First-principles data

compound & symmetry & theory & energy of formation [eV per atom] & experimental value \\
\hline
Mg10Si3O14(OH)4 & Pnn2 & r2SCANh & -2.72 & Mg10Si3O14(OH)4 (superhydrous B, Pnnm): formation enthalpy = -9328 kJ/mol (298 K, drop-solution calorimetry) \\
AlNaGe & P4/nmm, No. 129 & LAK & -0.19 & - \\
Tm2S3 & Ia-3 & r2SCAN+D3 & -2.42 & - \\
AlNbNi2 & Fm-3m, No. 225 & rVV10 & -0.44 & - \\
CuP2 & P21/c, No. 14 & HSE06+D3 & -0.18 & formation enthalpy = -29 kcal/mol (298 K) \\
pyrite-type CoSe2 & - & LDA & -0.41 & formation enthalpy = -92.5 kJ/mol, or -0.32 eV/atom (298.15 K, from cell measurements at 343 to 431 K, electrochemical cell) \\
half-Heusler CdLiP & F-43m, No. 216 & r2SCAN+D4 & -0.56 & - \\
Ti2Yb2O7 & Fd-3m, No. 227 & PBE & -3.03 & - \\
Tl2S & R3, No. 146 & PBE & -0.35 & Tl2S (anti-CdI2 type): formation enthalpy = -97 kJ/mol \\
witherite (BaCO3) & - & optB86b-vdW & -2.42 & formation enthalpy = -1216 kJ/mol, or -2.521 eV/atom (298 K) \\
B2 RuTi & - & OFR2 & -0.79 & formation enthalpy = -154 kJ/mol (by calorimetry) \\
Ta5Ge3 & I4/mcm, No. 140 & MS2 & -0.44 & - \\
Fe2Ge3 & P-4c2, No. 116 & vdW-DF2 & 0.14 & - \\
Au2Ti & I4/mmm, No. 139 & PBE & -0.45 & - \\
AlVTe2O8 & P21/c & BLYP & -1.87 & - \\
VAgRb2S4 & Fddd, No. 70 & rVV10 & -1.01 & - \\
SrMg3SiN4 & I41/a & LAK & -1.10 & - \\
L21 GaTiNi2 & - & r²SCAN & -0.55 & formation enthalpy = -170 kJ/mol (give or take 0.023, by high-temperature direct reaction calorimetry) \\
wurtzite CdSe & P63mc, No. 186 & revPBE & -0.63 & formation enthalpy = -140 kJ/mol (298 K, thermochemical tables) \\
cubic Tl2Cd2S3O12 & - & BLYP & -1.27 & - \\
TiOBr & Pmmn, No. 59 & PBEsol & -2.21 & - \\
L21 TiRu2Ge & - & AM05 & -0.72 & - \\
ZnNa2Ge2Se6 & I4/mcm, No. 140 & LDA & -0.58 & - \\
Mg2EuSb2 & P-3m1, No. 164 & HSE06 & -0.90 & - \\
LuCd4O(BO3)3 & Cm & revPBE+D3 & -1.96 & - \\
corundum-type Mg4Ta2O9 & P-3c1 & PBEsol & -2.89 & - \\
C14 ScFe2 & P63/mmc & LAK & -0.07 & - \\
HfRh & Pm-3m & PET-OMATPES (a learned potential that was trained on r2SCAN), at its own relaxed structure and not DFT's & -0.90 & formation enthalpy = -191.6 kJ/mol (experimental value quoted from Topor and Kleppa) \\
fluorite ThO2 & - & PBE & -3.88 & formation enthalpy = -292.6 kcal/mol (298 K) \\
inverse spinel Fe2CoO4 & Imma, No. 74 & r2SCAN+U & -1.60 & Fe2CoO4 (Fd-3m): formation enthalpy = -1.612 eV/atom (298 K, Kubaschewski's thermochemical tables) \\
phenacite-type Ge3N4 & - & rev-vdW-DF2 & -0.12 & Ge3N4 (phase not stated): formation enthalpy = -68.2 kJ/mol (298 K) \\
Ag2Sc & I4/mmm, No. 139 & r2SCAN+D4 & -0.29 & - \\